Simulation summary

GW (G₀W₀@PBE) run on tetragonal SrTiO3 (space group No. 99), under an applied pressure of 6 GPa finished: computed minimum direct band gap = 3.745 eV; vs lab value: SrTiO3 (Pm-3m) at ambient pressure: smallest direct gap = 3.74 eV (photoelectrolysis quantum efficiency)
GGA-PBEsol run on Ca2SnTeO6 (space group C2/m) finished: computed minimum direct band gap = 1.897 eV
DFT-LDA run on triclinic Ga3Al3AsP5 (space group No. 1), under an applied pressure of 1.5 GPa finished: computed minimum direct band gap = 1.504 eV
PBE0@PBE run on β-NaFeO2-type MgSiN2, (010) biaxial strain, ε_∥ = +2.4%, ε_⊥ = 0 finished: computed minimum direct band gap = 6.116 eV; vs lab value: MgSiN2 (Pna21): smallest direct gap = 6.35 eV (film, optical transmittance)
HSE06@PBE run on orthorhombic Ta2O5 (space group No. 65), -1.6% strain applied along the [001] axis finished: computed minimum direct band gap = 4.651 eV; vs lab value: unstrained Ta2O5 (Amm2): band gap = 4.0 eV (powder, diffuse reflectance)
GGA-PBE run on Cd2Zn6S5Se3 (space group P3m1), +1.5% biaxial strain in the (11-20) plane, other dimensions held finished: computed minimum direct band gap = 0.730 eV
HSE run on Pb2ZrTiO6 (space group Imm2) finished: computed minimum direct band gap = 4.292 eV
DFT-LDA run on BiSbS3 (space group Cm) finished: computed minimum direct band gap = 0.552 eV
DFT-LDA run on monoclinic In2Ga3Al3N8 (space group No. 6), Pm-ordered, unlike-pair fraction 67% finished: computed minimum direct band gap = 1.130 eV
HSE run on tetragonal Cu2PbGeS4 (space group No. 82), (001) biaxial strain, ε_∥ = +2.4%, ε_⊥ = 0 finished: computed minimum direct band gap = 2.021 eV; vs lab value: unstrained Cu2PbGeS4 (P31): smallest direct gap = 1.78 eV (powder, diffuse reflectance)
HSE06@PBE run on LiInW2O8 (space group C2/c), +3% shear strain between [100] and [010] finished: computed minimum direct band gap = 5.019 eV
GGA-PBEsol run on zircon-type HfSiO4, [100] axis strained by +3.6%, remaining dimensions unchanged finished: computed minimum direct band gap = 5.236 eV
rVV10 run on rhombohedral ScIn3O6 (space group No. 146) finished: computed minimum direct band gap = 2.225 eV
r²SCAN run on trigonal Mo2Se3Te (space group No. 156) finished: computed minimum direct band gap = 0.848 eV; vs lab value: Mo2Se3Te (alloy, P63/mmc): optical gap = 1.42 eV (1 layer, photoluminescence peak)
GGA-PBEsol run on trigonal MgZnO2 (space group No. 156), (10-10) biaxial strain, ε = -3% finished: computed minimum direct band gap = 2.384 eV; vs lab value: MgZnO2 (alloy, P63mc): band gap = 4.5 eV (film)
HSEsol run on orthorhombic BaSrZr2O6 (space group No. 25), (001) biaxial strain, ε = -0.75% finished: computed minimum direct band gap = 5.105 eV
GGA-PBE run on perovskite CsCdF3, -2% strain applied along the [110] axis finished: computed minimum direct band gap = 4.207 eV
DFT-LDA run on MgZn3Se4 (space group P3m1), +1.5% biaxial strain in the (0001) plane finished: computed minimum direct band gap = 1.344 eV
HSE06@PBE run on ZnHfP2 (space group R3m), at 4 GPa finished: computed minimum direct band gap = 2.355 eV
PBE0@PBE run on tetragonal ZrSi5N8 (space group No. 82), in the unit cell of GeSi5N8 finished: computed minimum direct band gap = 5.744 eV
HSE06@PBE run on tetragonal InGa2P3 (space group No. 119), under +6.75% shear between [100] and [001] finished: computed minimum direct band gap = 1.724 eV
HSE run on trigonal Cu2GaAlO4 (space group No. 164), (0001) biaxial strain, ε = -1.2% finished: computed minimum direct band gap = 4.038 eV
r²SCAN run on rhombohedral ZnPtF6 (space group No. 148), [11-20] axis strained by +1%, remaining dimensions unchanged (remark: doubtful: the differences between the cells may be largely numerical noise or rounding) finished: computed minimum direct band gap = 2.670 eV
HSE run on tetragonal Ruddlesden-Popper Sr3Hf2O7 (space group No. 139), under an applied pressure of 4.5 GPa finished: computed minimum direct band gap = 5.508 eV